| Crystal | Symmetry | System | Functional | Remark | Result | expt. |
|---|---|---|---|---|---|---|
| ScSbSeTe2 | - | nanosheet | LDA | doubtful | CBM depth below vacuum 4.82 eV | - |
| ordered In0.25Ga0.75N | Pm, monoclinic | -2% uniaxial strain parallel to [010] | SCAN | - | direction-averaged hole mass mh (harmonic mean) 0.372 mₑ; strain-induced change in total energy 4.305 meV/atom; uniaxial stress (+ tensile, − compressive) -5.307 GPa | - |
| SbTe4 | P4/mcc | - | PBEsol | - | atomic volume 31.1 A^3/atom | - |
| NbTaCSi | R3m, rhombohedral | - | PET-OMAD-S (machine-learned potential) | - | minimum optical phonon frequency ω_min at the Γ point (imaginary modes negative) 129.8 1/cm | - |
| SnGe2O6 | C2, monoclinic | - | PBEsol | doubtful | direction-averaged hole mass mh (harmonic mean) 5.309 mₑ | - |
| HfGeO4 | Pc, monoclinic | - | SevenNet-l3i5 (machine-learned potential) | - | atomic volume 10.7 A^3/atom | HfGeO4 (I41/a): volume 10.34 Å³/atom (diffraction) |
| magnesium lanthanum titanium oxide (MgLaTiO4) | I4mm, tetragonal | - | SevenNet-0 (machine-learned potential) | - | minimum optical phonon frequency ω_min at the Γ point (imaginary modes negative) -279.9 1/cm | - |
| cubic Na3Sb | Fm-3m | - | GW (G₀W₀@PBE) | - | calculated band gap Eg 1.10 eV | Na3Sb (α, P63/mmc): band gap 1.1 eV |
| zinc manganese oxide (ZnMn3O7) | R-3, rhombohedral | (0001) plane strained biaxially by -2% | PBEsol | - | atomic volume 10.4 A^3/atom | - |
| lanthanum bismuth aluminum oxide (LaBiAl2O6) | P4/nbm, tetragonal | - | LDA | doubtful: it includes the strain energy of another functional's geometry | formation energy from the elements -2.96 eV/atom | - |
| hafnium tin oxide (HfSn3O8) | Pmmm, orthorhombic | at 1.5 GPa | PBEsol | - | calculated band gap Eg 1.00 eV | - |
| GeSb2Te4 | R-3m | -1% biaxial strain in the (0001) plane | WC | doubtful | density of states within about 0.2 eV of the Fermi energy 0.333 states/eV per atom | - |
| orthorhombic perovskite NbKO3 | - | (100) plane strained biaxially by +2% | PBEsol | - | cell parameter a 3.923 Å; cell parameter along the b axis 5.795 Å; unit cell dimension c 5.812 Å; calculated density 4.524 g cm⁻³; mean nearest-neighbor separation 2.062 Å; shortest Nb–neighbor distance in the first coordination shell 1.868 Å | NbKO3 (perovskite, Amm2): a = 4.007 Å (on the paper's own axes); unstrained NbKO3 (Amm2): density 4.64 g/cm³ (298 K) |
| Ti-Ta-W-Cr compound TiTa2W2Cr | C2/m, monoclinic | +3.6% uniaxial strain parallel to [100] | PBEsol | - | atomic volume 16.2 A^3/atom | - |
| Cs4Au6S5 | P31m | - | PBEsol | without LO-TO splitting | maximum zone-center phonon frequency (no LO-TO splitting) 356 1/cm | - |
| zinc cadmium copper oxide (ZnCdCuO3) | P4mm, tetragonal | - | rev-vdW-DF2 | - | formation energy from the elements -0.80 eV/atom | - |